DFT results

indium(III) nitride in Pnma by r2SCAN meta-GGA -> formation energy 0.02 eV/atom [measured: InN (wurtzite, P63mc): formation enthalpy -17.6 kJ/mol (298 K)]
Ga2In7CdON9 in Pmc2_1 by r2SCAN meta-GGA -> volumetric mass density 6.77 g/cm^3, energy relative to competing phases 45 meV per atom, E_coh 3.78 eV/atom
Ag4HfTiSe6 in P3 by r2SCAN+rVV10 -> volume 23.1 Å³ per atom
SrB2O4 in Pccn by r2SCAN0, of the electrons alone, at long wavelengths -> optical index n 1.610, refractive index anisotropy (Δn) 0.087 [measured: SrB2O4 (Pbcn): refractive index 1.65 (powder, at 589 nm, middle principal value, grain immersion)]
yttrium oxytelluride in C2/c by HSE06 hybrid DFT -> computed direct gap Eg^dir 2.70 eV
Bi3Pb in P-3m1 by r2SCAN+rVV10 -> a-axis plasma energy ħω_p 2.05 eV, plasma frequency along the b axis 2.05 eV, c-axis plasma frequency 1.87 eV, intraband plasma frequency maximised over crystal directions 2.05 eV
LiAlB4 in P6/mmm by r2SCAN meta-GGA -> volumetric mass density 2.47 g/cm^3, energy relative to competing phases 60 meV per atom, E_coh 5.13 eV/atom, N(EF) 0.19 per eV per atom
Sn5AuAg2P6 in I-42m by r2SCANh -> magnetization M 0.00 μB per atom
MnFeSi4 in Cmce by r2SCAN meta-GGA -> volumetric mass density 4.91 g/cm^3, energy relative to competing phases 22 meV per atom, E_coh 4.67 eV/atom
V4Cd3K6S16 in I-43d by r2SCAN meta-GGA -> volumetric mass density 2.75 g/cm^3, energy relative to competing phases 27 meV per atom, E_coh 3.69 eV/atom
Ba2AuP in Fm-3m by r2SCANh -> computed direct gap Eg^dir 1.50 eV, volumetric mass density 6.82 g/cm^3, energy relative to competing phases 44 meV per atom
BeNi2Si2 in P-3m1 by r2SCAN meta-GGA -> volume 11.2 Å³ per atom
scandium monoselenide in P6_3/mmc by r2SCAN meta-GGA -> λ × mean-squared phonon energy from r2SCAN (SOC correction included, if any) 135 meV², α²F-weighted log-average phonon energy from r2SCAN, including any correction for SOC 17.0 meV
cubic magnesium phosphide by r2SCAN meta-GGA (remark: without LO-TO splitting) -> top zone-centre optical mode 388 cm-1
TiMg3O4 in I4/mmm by r2SCAN+U -> volumetric mass density 3.91 g/cm^3, energy relative to competing phases 94 meV per atom
magnesite (magnesium carbonate), temperature: 300, grain: 20, mass of: C, mass: 72.6 by Boltzmann equation in the hybrid HSE06, with C's mass set to 72.6 -> HSE06 Boltzmann-transport mean phonon thermal conductivity at 300 K with mass substitution on one element 12.63 W m-1 K-1, maximum directional κ_lat at T = 300 K from the phonon BTE with HSE06 force constants and an artificial mass for one element 13.57 W m-1 K-1, smallest eigenvalue of κ_lat (HSE06, phonon BTE, T = 300 K, one element's mass altered) 10.76 W m-1 K-1, HSE06 BTE anisotropy factor of κ_lat (max/min over directions) at T = 300 K with the mass of one atomic species changed 1.26, mean lattice thermal conductivity κl at 300 K from HSE06 Boltzmann transport, with all elements monoisotopic and one assigned a different mass 12.78 W m-1 K-1, HSE06-BTE average phonon linewidth normalized by frequency at 300 K with mass substitution on one element 1.36 %
KCaBi in Pbca, temperature: 300 by Boltzmann equation in PET-MAD, on a structure that the potential relaxed and DFT didn't -> average κL at 300 K (MLIP, BTE) 1.10 W m-1 K-1, BTE-calculated κ_latt in the direction of easiest heat flow at 300 K (ML interatomic potential) 1.17 W m-1 K-1, lattice thermal conductivity along the least conductive direction at 300 K (BTE, machine-learned potential) 1.04 W m-1 K-1, ratio of maximum to minimum directional lattice thermal conductivity at 300 K from the Boltzmann transport equation with a machine learning interatomic potential 1.12, MLIP-BTE average κ_lat at 300 K with no isotope scattering 1.11 W m-1 K-1, MLIP-BTE average phonon linewidth normalized by frequency at 300 K 3.60 %
InNbO3 in R-3 by r2SCANh, of the electrons alone, at long wavelengths -> refractive index anisotropy (Δn) 0.151, optical index n 2.299
LuB3O6 in Cc by HSE06 hybrid DFT -> computed direct gap Eg^dir 7.09 eV
Zn2BaP2 in P-3m1 by r2SCAN meta-GGA -> Raman scattering efficiency of the strongest peak above 50 cm⁻¹ 3253.7 10⁻⁹ per cm and steradian, combined scattering efficiency of all Raman peaks above 50 cm⁻¹ (longitudinal optical phonons omitted) 6287.1 10⁻⁹ per cm and steradian, fraction of the total integrated Raman intensity in the strongest peak 52 %, maximum phonon frequency ω_max at the Gamma point (no NAC) 301 cm-1
ordered Be2PdSe2.5S0.5 in P-4m2 by r2SCAN meta-GGA -> volume 18.2 Å³ per atom
SnGaLaSrO6 in P2_1, wavelength: 248, thickness: 2000, diameter: 50, bias: 3, gap: HSE06, bands: semilocal, hole mobility: 10.6, shift: 0.28 by AMSET (on r2SCAN's bands) (remark: with an input set by hand) -> electron drift mobility in the photodiode 75.6 cm²/(V s)
Y2BC2 in I4/mmm by GGA-PBEsol -> rigidity modulus 39 GPa, Young modulus 106 GPa
Mg3HgTe4 in P-43m by HSEsol -> static εr 9.3
NaW3Te3 in P63/m by r2SCAN+rVV10 -> magnetization M 0.00 μB per atom
W2HfN4 in Pbcn by r2SCAN meta-GGA -> volumetric mass density 12.73 g/cm^3, E_coh 7.07 eV/atom
W2Si3As3SeS3 in P-6 by HSE06 hybrid DFT -> computed energy band gap 1.40 eV
Ga3OCl5 in P2_1/c by HSE06 hybrid DFT -> computed energy band gap 5.05 eV
Po5Te4I in I4/mmm by r2SCAN+rVV10 -> current spin polarization (I_maj − I_min)/(I_maj + I_min) 0.00 %, root-mean-square Fermi speed ⟨v_F²⟩^(1/2) 14.86 10⁵ m/s, bulk resistivity times mean free path, ρ0λ 10.8 10⁻¹⁶ Ω m², resistivity times electron mean free path along the axis where the product is smallest 7.2 10⁻¹⁶ Ω m², a-axis plasma energy ħω_p 10.10 eV, plasma frequency along the b axis 10.10 eV
barium metasilicate in P2_12_12_1 by r2SCAN meta-GGA -> formation energy -3.23 eV/atom [measured: formation enthalpy -3.371 eV/atom (298 K)]
VBO4 in I4_1/amd by r2SCAN meta-GGA -> volumetric mass density 4.40 g/cm^3, energy relative to competing phases 164 meV per atom, E_coh 6.05 eV/atom
Li4CuAgSb2 in P-4m2 by r2SCAN meta-GGA -> volume 16.8 Å³ per atom